Simulation summary

Compound; Symmetry; Theory; B_0 [GPa]; experimental value
CdZn4Se4S; Imm2, #44; r2SCAN+rVV10; 67; -
Mg3Si9B36C; R3m, #160; DFT-r2SCAN; 168; -
ThRe2Al10; Cmcm, #63; DFT-r2SCAN; 128; -
Ca4Al2Si2O11; R-3c; r2SCAN+rVV10; 162; -
Cr3MnAl2; P4/mmm, #123; DFT-r2SCAN; 93; -
Al2Si2O5(OH)4; P1; r2SCAN+D4; 69; bulk modulus = 47.9 GPa (kaolinite)
Mg2Cd2Te3Se; P-4m2, #115; r2SCAN+rVV10; 43; -
Ti3Ag2; I4/mmm, #139; DFT-r2SCAN; 118; -
Th2CI3; C2/m; DFT-r2SCAN; 16; -
Tl3NbSe4; I-43m, #217; r2SCAN+rVV10; 26; -
Ni4As3Se5; R3, #146; r2SCAN+rVV10; 94; -
KNb5Te8; C2/m; r2SCAN+rVV10; 58; -
WC-type zirconium monotelluride; -; r2SCAN+rVV10; 104; -
Zn3SeS2; Cc, #9; r2SCAN+rVV10; 76; -
Tl6WO12; R-3, #148; DFT-r2SCAN; 140; -
PbAuO2; P-1, #2; DFT-r2SCAN; 47; -
LaAg10Zn2; C2/m; DFT-r2SCAN; 93; -
Sc4ZnS2; Cmcm, #63; DFT-PBEsol; 90; -
La2NiPtO6; P2_1/c, #14; DFT-r2SCAN; 169; -
ScZr2In; I4/mmm, #139; DFT-PBEsol; 91; -
Sc2VIr5B2; P4/mbm, #127; DFT-r2SCAN; 252; -
SrCaCr(PO4)2; P-1; r2SCAN+U; 77; -
monoclinic strontium aluminate; -; r2SCAN+rVV10; 88; -
Hf4RhHg; P4/mmm, #123; DFT-PBEsol; 140; -
Hg2CdSe2S; Cmc21; r2SCAN+rVV10; 56; -
Rh3CuZn4; I4/mmm, #139; DFT-r2SCAN; 179; -
Sr7Au3; P6_3mc, #186; DFT-r2SCAN; 23; -
berthierite (FeSb2S4); -; DFT-r2SCAN; 33; bulk modulus = 37.2 GPa (single crystal, 295 K, single-crystal X-ray diffraction to 8 GPa)
HgIn2O4; Fd-3m, #227; DFT-r2SCAN; 142; -
BeB2 (beryllium diboride); Cmcm, #63; DFT-r2SCAN; 176; BeB2 (phase not stated): bulk modulus = 163 GPa (ceramic, contains small amount of Be2B, density 2.25 g/cm3)
ErNi5B2; Immm, #71; DFT-r2SCAN; 202; -
Nb4SnC2; Cmcm, #63; DFT-r2SCAN; 209; -